Simulation summary

Crystal, Space group, System, measured, Method, Remark, Result
TaMo2N, "C2/m, #12", -, -, HSE06, without LO-TO splitting, ω_max(Γ) 682 cm⁻¹
Sn2PbSiO8, "C2/m, #12", -, -, PBEsol, without LO-TO splitting, ω_max(Γ) 754 cm⁻¹
orthorhombic LaYO3, -, -, "a = 5.89, b = 6.086, c = 8.511 Å (orthorhombic perovskite, Pbnm setting, on the paper's own axes)", r2SCAN, -, lattice constant a 6.089 angstrom; lattice constant b 8.527 angstrom; cell parameter along the c axis 5.884 angstrom; density 5.996 g/cc; average nearest-neighbour interatomic distance 2.277 angstrom; min. La–1NN distance 2.366 angstrom
Mg4HgO5, I4/m, -, -, WC, -, calculated smallest valence-to-conduction band gap at the same k-point 2.092 eV
In2Al4P3As3, "P3m1, #156", -, -, N12, -, ΔEf -0.30 eV atom⁻¹
A15 V3Al, -, -, -, PET-OMat-S (machine-learned potential), without LO-TO splitting, ω_max(Γ) 343 cm⁻¹
AcAgOSe, "P4/nmm, #129", +0.5% biaxial strain parallel to (110), -, HSE06, -, calculated band gap 1.95 eV
SrAuSb, "P-6m2, #187", [11-20] axis strained uniaxially by +1.6%, unstrained SrAuSb (P63/mmc): volume 27.40 Å³/atom (diffraction), HSE06, -, V/N 28.6 Å³/atom
RuAl, "Amm2, #38", -, "RuAl (Pm-3m): band gap 0 eV (metallic, no gap)", r2SCAN, -, calculated band gap 0.00 eV
Zn2GeO4, "Imma, #74", -, -, HSE06, -, ΔEf -1.62 eV atom⁻¹
NiCuGaAl, "F-43m, #216", -, -, PBEsol, without LO-TO splitting, ω_max(Γ) 287 cm⁻¹
ordered Ga0.25Al0.75As0.75Sb0.25, "Cm, #8", -0.5% biaxial strain parallel to (100), -, HSE06, -, lowest Γ-point phonon frequency excluding acoustic modes (imaginary reported as negative) 61.02 cm⁻¹
TiMo3C2N2, "P-3m1, #164", -, -, r2SCAN, -, ΔEf -0.51 eV atom⁻¹
PtPdTe3S, Cm, -, -, rVV10, -, V/N 24.1 Å³/atom
K2O, "Pnma, #62", -, -, LDA, -, hole effective mass (harmonic mean over directions) 3.064 m0
ordered Cd0.75Zn0.25Se0.75Te0.25, "Cm, #8", [100] axis strained uniaxially by -0.75%, -, LDA, -, calculated band gap 0.20 eV
BaTiS3, "Cmmm, #65", -, -, r2SCAN, -, ΔEf -1.90 eV atom⁻¹
In2S3, "C2/m, #12", -, In2S3 (R-3c): volume 21.83 Å³/atom (diffraction), PET-OMAD-S (machine-learned potential), -, V/N 22.7 Å³/atom
BeAu2GeO4, I-4, -, -, r2SCAN, -, V/N 12.0 Å³/atom
La2Sn2S3OCl2, "Pm, #6", same cell size and shape as La2Pb2S3OCl2, -, PBEsol, -, lowest Γ-point phonon frequency excluding acoustic modes (imaginary reported as negative) 32.35 cm⁻¹; mean electronic dielectric constant ε∞ 5.186; static refractive index n(0) averaged over directions 2.277
TiPt2Ni, "I4/mmm, #139", -, -, HISS, -, average DOS within approximately ±0.2 eV of the Fermi level 0.314 states/eV per atom; ⟨vF⟩ 5.806 10⁵ m/s
CaTeF6, "Fm-3m, #225", -, -, SevenNet-0 (machine-learned potential), -, B0 58 GPa
RbIO3, "R3m, #160", same cell size and shape as CsIO3, -, r2SCAN, -, average nearest-neighbour interatomic distance 2.086 angstrom; avg. NN distance at the Rb site (12 neighbors) 3.356 angstrom
FrBe2BO3F2, "R32, #155", -1% biaxial strain parallel to (0001), -, PET-MAD-S 1.6+D3(BJ) (machine-learned potential), -, elastic strain energy 1.960 meV/atom; avg. in-plane stress (+ = tension) -2.230 GPa